{"formula": "Fe3H6NaO14S2", "sg": "C2, no. 5", "xc": "r2SCAN+U and HSE06", "ε(0)": 13.7}
{"formula": "Br7STa3", "sg": "Cm, no. 8", "xc": "r2SCAN and r2SCAN+rVV10", "ε(0)": 7.4}
{"formula": "Ba2CrO4", "sg": "P21/c", "xc": "r2SCAN+U and HSE06", "ε(0)": 20.2}
{"formula": "CaC2O4·3H2O", "sg": "P-1", "xc": "r2SCAN and r2SCAN+rVV10", "ε(0)": 5.0}
{"formula": "GeNi4O8Ti", "sg": "F-43m, no. 216", "xc": "r2SCAN+U and HSE06", "ε(0)": 9.3}
{"formula": "GeS2", "sg": "P42/nmc", "xc": "r2SCAN and r2SCAN+rVV10", "ε(0)": 8.5}
{"formula": "NiAl2O4", "sg": "Imma", "xc": "r2SCAN+U and HSE06", "ε(0)": 8.5, "measured": "NiAl2O4 (alloy, Fd-3m): static permittivity = 8.04 (microwave measurement)"}
{"formula": "NaNdS2", "sg": "R-3m, no. 166", "xc": "r²SCAN", "ε(0)": 14.1}
{"formula": "Na2H2P2O6·6H2O", "sg": "C2/c", "xc": "r2SCAN and r2SCAN+rVV10", "ε(0)": 4.7}
{"formula": "β-CaCr2O4", "xc": "r2SCAN+U and HSE06", "ε(0)": 10.9}
{"formula": "PtSiSb", "sg": "Pbca", "xc": "r²SCAN", "ε(0)": 33.5}
{"formula": "Cr3MgO12Y4", "sg": "P-1, no. 2", "xc": "PBEsol+U", "ε(0)": 21.1}
{"formula": "breyite (CaO3Si)", "sg": "P-1, no. 2", "xc": "r²SCAN", "ε(0)": 8.6, "measured": "static permittivity = 6.6 (wollastonite, ceramic, at 1 MHz)"}
{"formula": "B2Ca2MgO6", "sg": "C2/m, no. 12", "xc": "r²SCAN", "ε(0)": 13.2}
{"formula": "FeSeO4", "sg": "Cmcm", "xc": "r2SCAN+U and HSE06", "ε(0)": 7.5}
{"formula": "CaLa3O12Ti4", "sg": "Pm, no. 6", "xc": "PBEsol+U", "ε(0)": 28.0}
{"formula": "AgBaO8Se2", "sg": "P-1, no. 2", "xc": "r2SCAN and HSE06", "ε(0)": 9.1}
{"formula": "La2O7SrW", "sg": "P2_1/c, no. 14", "xc": "r²SCAN", "ε(0)": 25.6}
{"formula": "monoclinic ILi6PS5", "xc": "r²SCAN", "ε(0)": 7.6}
{"formula": "NiO10U3", "sg": "P-1, no. 2", "xc": "r2SCAN+U and HSE06", "ε(0)": 13.4}
{"formula": "BaMg2O8P2", "sg": "R-3, no. 148", "xc": "r²SCAN", "ε(0)": 8.8}
{"formula": "Sr3ZrV2O9", "sg": "C2", "xc": "r2SCAN+U and HSE06", "ε(0)": 55.6}
{"formula": "F2OSn2", "sg": "C2/m, no. 12", "xc": "r2SCAN and r2SCAN+rVV10", "ε(0)": 17.3}
{"formula": "B7FMg3O13", "sg": "R3c, no. 161", "xc": "r²SCAN", "ε(0)": 6.0}
{"formula": "O5Sn2Zn", "sg": "Cmcm, no. 63", "xc": "r²SCAN", "ε(0)": 12.9}
{"formula": "RbAg3Cd(CN)6", "sg": "P312", "xc": "r²SCAN", "ε(0)": 4.8}
{"formula": "O8Sr6Zr", "sg": "Fm-3m, no. 225", "xc": "r²SCAN", "ε(0)": 13.7}
{"formula": "BiSiTe3", "sg": "P-31m, no. 162", "xc": "r2SCAN and r2SCAN+rVV10", "ε(0)": 25.9}
{"formula": "beta-OsP4", "sg": "P-1, no. 2", "xc": "r²SCAN", "ε(0)": 18.9}
{"formula": "WZ InP", "xc": "r2SCAN and r2SCAN+rVV10", "ε(0)": 12.0, "measured": "InP (cubic, F-43m): static permittivity = 12.5 (298 K)"}
{"formula": "Ba(O2)F3", "sg": "P-1", "xc": "r2SCAN+rVV10 and HSE06", "ε(0)": 8.1}
{"formula": "AlIrTiZn", "sg": "F-43m, no. 216", "xc": "r²SCAN", "ε(0)": 51.8}